Simulation summary

Crystal; Space group; Case; lab value; Method; Remark; Result
reaction Rh(Me-amd)* + H* → Rh* + HMe-amd* on Si-terminated MnP-type RhSi(011) (axes b < a < c); -; HMe-amd: N,N'-dimethylacetamidine, Me-amd: N,N'-dimethylacetamidinate; -; optB88-vdW//rev-vdW-DF2; "the same calculation in rev-vdW-DF2 missed its lab check; the saddle is only one stage's, and another may be higher; DFT didn't follow the whole path"; activation energy relative to the separately adsorbed reactants 0.94 eV
reaction Mo((CH3)3CN)2(N(CH3)2)2* → Mo((CH3)3CN)2(CH3NCH2)(N(CH3)2)* + H* on Mo(111); -; -; -; harmonic transition-state theory on rev-vdW-DF2; this method missed its lab check on barriers; "log₁₀ of the forward rate constant k_f (s⁻¹) at 200 °C 12.4; log₁₀ of the forward rate constant k_f (s⁻¹) at 300 °C 12.5; log₁₀ of the forward rate constant k_f (s⁻¹) at 400 °C 12.5; log10 of the backward rate constant in site⁻¹ s⁻¹ at 300 °C and unit coverages 3.7; reactive sticking coefficient at 300 °C (log10) 0.0"
interstitial O in amorphous InGaZnO4 of low density (5.24 g/cm³); -; at a site where it rests at charge 0 as a peroxide ion, with O bonded to Ga at 1.94 Å, Ga at 1.97 Å, and O bonded to Zn at 1.97 Å, In at 2.34 Å; -; DFT-r2SCAN; "a learned potential made the glass; not checked against measurements, and a related check on crystals missed; a single hole may be bound too weakly; one site in one model; includes a lasting rearrangement of the glass"; "E_CBM - E(0/1-) 0.83 eV; E_CBM - E(1-/2-) 0.66 eV; E(0/1-) - E_VBM 0.72 eV; E(1-/2-) - E_VBM 0.89 eV"
Si; -; S_Si-Niᵢ complex, N↑ − N↓ equivalent to 0 μB at q = +2 and 1 μB at q = +1; -; DD-r2SCAN + one-dimensional multiphonon theory with HSE06 coupling; "other routes probably dominate; such values missed their lab check badly, and real capture can be far faster"; direct multiphonon hole capture cross-section at 300 K, charge state +1 1.9e-19 cm²
AgCdSb; F-43m, no. 216; r2SCAN-optimized geometry; -; DFT-PBEsol; without dispersion, so weakly bound layers or chains may lie too far apart; "areal ballistic conductance for transport normal to the (001) plane 0.455 ×10¹⁵ S/m²; areal ballistic conductance for transport normal to the (110) plane 0.465 ×10¹⁵ S/m²; areal ballistic conductance for transport normal to the (111) plane 0.482 ×10¹⁵ S/m²"
orthorhombic LaGaO3; Pnma; -; band gap 4.4 eV; DD-PBE0 on r2SCAN+rVV10 geometries; -; theoretical energy gap 5.69 eV
amorphous oxide with a metal composition of In:Ga:Zn = 4:2:3; -; "O atom (neighbours Ga at 1.87 Å (which has 4 O), Zn at 2.04 Å (4 O), In at 2.19 Å (6 O), In at 2.23 Å (6 O); 2.38 Å from the defect) at interstitial H (charge -1; as H on metal; nearest metals In at 1.8 Å, Zn at 1.8 Å, Ga at 2.8 Å, In at 2.9 Å and Zn at 3.0 Å)"; -; LAK on r2SCAN geometries; "such values missed their lab check; a learned potential made the glass; usually not the lowest form at this charge"; "oxygen-17 quadrupolar coupling C_Q -1.70 MHz; EFG asymmetry parameter η 0.45"
heavily doped Ge (Fd-3m) with Ga substituting for 1.85% of the host atoms (8.1×10²⁰ cm⁻³); -; periodic neutral impurities, r2SCAN lattice of the undoped host, spin-orbit coupling neglected, conduction band minimum taken at the L point; -; LAK on r2SCAN geometries; the same calculation in HSE06 missed its lab check; theoretical bandgap shift upon doping, measured between the host-like band edges -0.049 eV
amorphous Si₃N₄ with 4.3 NH₂ and 4.3 NH per 100 Å² of surface; -; reaction N-H* + Ru(tmm)(CO)3 → N-Ru(CO)3(tmm·H)* (Ru(tmm)(CO)3 = tricarbonyl(trimethylenemethane)ruthenium), A = 1.16 nm² per cell; -; optB88-vdW//r2SCAN+rVV10; "r2SCAN+rVV10 missed its lab check on barriers; its edge-sharing tetrahedra may be unusually reactive; one patch of a glass that a learned potential made; the adsorbed and transition states count from slightly different forms of the surface; the reference surface relaxed to a lower form; the saddle may be that of another motion; the slab has a lower form"; ΔE‡ (from the adsorbed state) 0.91 eV
bare W(110) slab; -; "reaction Mo(CO)6 → Mo(CO)5* + CO* at a full inhibitor layer of ethanethiol (bound by EtSH → C2H5S* + ½ H2; 6.1 per nm²), less one molecule per cell,, A = 1.48 nm² per cell"; -; r2SCAN+rVV10; "not checked against measurements; the inhibitors move aside, over an unknown barrier; the top may be a constrained point on the way into the layer"; "TS energy relative to separated reactants -0.28 eV; E_TS(inhibited) − E_TS(uninhibited), each at its best site 5.32 eV"
ScF₃(100) at its fivefold site; -; reaction Sc* + 3 F* + 3 CH4(g) → Sc vacancy + Sc(CH3)3(g) + 3 HF(g) at a top Sc atom (originally bonded to 5 F), surface area of 1.62 nm² per cell; -; HSE06-D3(BJ)//r2SCAN+rVV10; "r2SCAN+rVV10 missed its lab check on which materials etch; the vacancy's form may be peculiar to r2SCAN+rVV10"; overall reaction energy, normalised to the number of atoms removed 13.61 eV
the reaction RhH(PF3)2* → RhH(PF3)* + PF3* on Al/Rh-terminated RhAl(110); -; -; -; harmonic transition-state theory on RPBE//rev-vdW-DF2; no saddle, as the path falls straight to the products; "log₁₀ of the forward rate constant k_f (s⁻¹) at 200 °C 6.3; log₁₀ of the forward rate constant k_f (s⁻¹) at 300 °C 7.5; log₁₀ of the forward rate constant k_f (s⁻¹) at 400 °C 8.4; log10 of the backward rate constant in site⁻¹ s⁻¹ at 300 °C and unit coverages 3.8"
a Si dangling bond (backed by three C) near the interface of SiO2 on 4H-SiC(1-100); -; 0.4 Å into the 4H-SiC from interface 2; -; DFT-r2SCAN; "one site in one model; a nearby site is lower; a lower state of another sort isn't counted; the same calculation in HSE06 failed its lab check"; effective correlation energy U_eff at charge state 0 0.52 eV
NbN; P-6m2; Cu migration by the vacancy mechanism, on Nb's site, paired with a vacancy of Nb; -; DFT-r2SCAN; this method missed its lab check; activation energy for diffusion with a frozen-in vacancy concentration 1.78 eV
freestanding (101)-oriented tetragonal Hf₀.₅Zr₀.₅O₂ (P42/nmc) thin film with a thickness of 5 cation layers; -; 4 H₂O adsorbed on each side of the slab per 45 Å² cell, Hf and Zr on alternating planes, indexed to a 3.6 × 3.6 × 5.2 Å bulk cell; -; one-shot HSE06 on r2SCAN+rVV10 orbitals and geometries; not checked against measurements; bulk energy difference ΔE, parent phase minus monoclinic (P21/c) phase 125.9 meV per cation
gas-phase dissociative ionization e⁻ + Si(OH)3(OEt) → Si(OH)2(OEt) + OH⁺ + 2 e⁻; -; -; -; B2GP-PLYP-D3(BJ)//ωB97X-D3(BJ); not checked against measurements; thermochemical threshold at 0 K 18.75 eV